{"formula": "AsTe", "sg": "#225", "xc": "DFT (PBE)", "average volume per atom [Å3/atom]": 26.1}
{"formula": "WHfSi₂O₈", "sg": "#44", "xc": "DFT (PBEsol)", "average volume per atom [Å3/atom]": 9.8}
{"formula": "Na₂GeSnO₄", "sg": "#187", "xc": "MACE-MPA-0 (machine-learned potential)", "average volume per atom [Å3/atom]": 14.7}
{"formula": "Pb₃HfSnO₇", "sg": "#107", "xc": "DFT (PBEsol)", "average volume per atom [Å3/atom]": 14.7}
{"formula": "ordered Ta₀.₂₅Nb₀.₇₅N", "sg": "#25", "case": "(001) biaxial strain, ε = +4.5%", "xc": "PET-OMat-S (machine-learned potential)", "average volume per atom [Å3/atom]": 11.8}
{"formula": "NaI (sodium iodide)", "sg": "#225", "xc": "AM05", "average volume per atom [Å3/atom]": 34.2, "measured": "volume = 33.90 Å³/atom (diffraction)"}
{"formula": "Au₃Ag₃Sn₂", "sg": "#38", "case": "(001) biaxial strain, ε = -1.2%", "xc": "DFT (PBE)", "average volume per atom [Å3/atom]": 19.4}
{"formula": "PdAu₆Cu₂Sn₃", "sg": "#164", "case": "P = 6 GPa", "xc": "DFT (PBEsol)", "average volume per atom [Å3/atom]": 16.6}
{"formula": "MnFePdNi₉", "sg": "#38", "xc": "DFT (PBEsol)", "average volume per atom [Å3/atom]": 11.0}
{"formula": "Na₂Mg₃Te₄", "sg": "#215", "xc": "DFT-LDA", "average volume per atom [Å3/atom]": 32.0}
{"formula": "Si₄C₃Ge", "sg": "#156", "xc": "rev-vdW-DF2", "average volume per atom [Å3/atom]": 13.3}
{"formula": "hexagonal nickel monoantimonide", "xc": "TPSS", "average volume per atom [Å3/atom]": 17.1, "measured": "volume = 17.28 Å³/atom (diffraction)"}